First-principles data

Calculations on Ta4W2AuTe in Cmcm with r2SCAN yield a V/N of 19.0 Å³ per atom.
With r2SCAN, we obtain for LiAgGa2O4 in P-3m1 a V/N of 10.3 Å³ per atom.
Measurements on B6O (R-3m) find a volume of 7.37 Å³/atom (diffraction). With r2SCAN, we obtain for alpha-boron suboxide a V/N of 7.3 Å³ per atom.
Calculations on SnSi7 in P-43m with r2SCAN yield a V/N of 21.7 Å³ per atom.